Li3Lu2Cl9 (space group P1, no. 1) / r²SCAN+rVV10 / volume 22.2 Å³ per atom
B2C13N2 (space group Pc) / r²SCAN+rVV10 / formation energy -0.30 eV per atom
Lu2IrIn (space group Fm-3m, no. 225) / r2SCAN / formation energy -0.68 eV per atom
magnesite (MgCO3) / HSE06 / formation energy -2.12 eV per atom; vs measured: formation enthalpy -1095.8 kJ/mol, or -2.2714 eV/atom (magnesite, 298.15 K)
Cs3Zn4Sb5O18 (space group R32, no. 155) / r²SCAN+rVV10 / shear modulus 24 GPa / Young's modulus 63 GPa
CsMgF3 (space group Pm-3m) / r²SCAN0 / formation energy -3.52 eV per atom
ordered Cs0.5Rb1.5O (space group R-3m, no. 166) / HSE06 / calculated least direct gap 1.96 eV / density 3.68 g/cm³ / energy above competing phases 12 meV/atom
TlInS2 (space group I4/mcm, no. 140) / HSEsol / volume 24.9 Å³ per atom; vs measured: TlInS2 (P63/mmc): volume 23.63 Å³/atom (diffraction)
WMnFeB2 (space group Cmmm, no. 65) / r2SCAN / formation energy -0.33 eV per atom
BaTiSe3 (space group P63mc) / HSE06 / calculated least direct gap 0.08 eV; vs measured: BaTiSe3 (P31c): band gap 0.2 eV (lowest absorption edge in polarised infrared transmission)
Cs2Cr3ThO12 (space group R3) / r2SCAN / magnetic moment 0.00 μB per atom
Cs3Mo2Cl9 (space group P-3m1, no. 164) / r²SCAN+U+rVV10 / volume 28.7 Å³ per atom; vs measured: Cs3Mo2Cl9 (P63/mmc): volume 29.07 Å³/atom (diffraction)
B2 PdCu (space group Pm-3m) / r2SCAN / formation energy -0.12 eV per atom; vs measured: formation enthalpy -25.3 kJ/mol
Ag5SbS4 (space group Cmc21) / PBE / formation energy -0.11 eV per atom
Bi2GeTe4 (space group R-3m, no. 166) / r²SCAN+rVV10 / calculated least direct gap 0.87 eV; vs measured: band gap 0.2 eV
TlNi2SbTe2 (space group P63/mmc, no. 194), spin-paired calculation / r2SCAN / calculated band gap 0.00 eV
Na6BiH2Cl (space group Pmn21, no. 31) / HSE06 / calculated band gap 1.95 eV
GdCo4B4 (space group P42/nmc, no. 137) / PBE / volume 9.8 Å³ per atom
Sc2Co3Si (space group R-3m, no. 166) / r2SCAN / formation energy -0.49 eV per atom
sulvanite Cu3NbS4 (space group P-43m) / G0W0 with the Bethe-Salpeter equation (from r²SCAN) / energy of the lowest direct exciton by G0W0 and the Bethe-Salpeter equation 2.39 eV / calculated binding energy of the exciton that the optical gap counts 0.44 eV
stillwellite-type SrBPO5 / GW (G₀W₀@r²SCAN) / calculated band gap 8.97 eV
GdPt2Si2 (space group I4/mmm, no. 139) / r2SCAN / magnetic moment 0.00 μB per atom
Bi2PtO2Br4 (space group C2/m, no. 12) / r²SCAN+rVV10 / density 7.76 g/cm³ / cohesive energy 3.46 eV/atom
TiOs3SiB (space group P-62m) / r2SCAN / magnetic moment 0.00 μB per atom
La2Mn2Si2N (space group P42/nmc) / r2SCAN / volume 20.2 Å³ per atom
Cs2CdS2 (space group Ibam), start: r²SCAN / GW (G₀W₀@r²SCAN) / calculated band gap 3.95 eV
NaAuTe (space group P63/mmc, no. 194) / HSE06 with spin-orbit coupling / calculated band gap 0.00 eV
GaCr3S6 (space group R3) / r2SCAN / largest atomic moment 2.77 μB / magnetisation 0.60 T / lead of parallel spins over the best other order 20 meV per magnetic atom
Ba2InBSe5 (space group P2/m, no. 10) / PBE / volume 32.1 Å³ per atom
RbZn2(BO3)F2 (space group R32) / HSE06 / calculated least direct gap 6.16 eV
WAsOF7 (space group P1) / r²SCAN+D4 / magnetic moment 0.00 μB per atom
B2 PtAl (space group Pm-3m, no. 221) / PBE / density 12.49 g/cm³ / energy above competing phases 115 meV/atom / cohesive energy 5.41 eV/atom / states at Fermi level 0.33 per eV per atom; vs measured: PtAl (P213): density 12.8 g/cm³ (X-ray)